compound & space group & system & functional & mean atomic volume [Å³/atom] & experiment \\
\hline
Zr3NbV4Ge4 & I4mm & - & PET-MAD-S 1.6 (machine-learned potential) & 16 & - \\
zinc-blende ZnSe & F-43m & -1% biaxial strain in the (110) plane & r2SCAN & 22 & unstrained ZnSe (F-43m): volume = 22.76 Å³/atom (diffraction) \\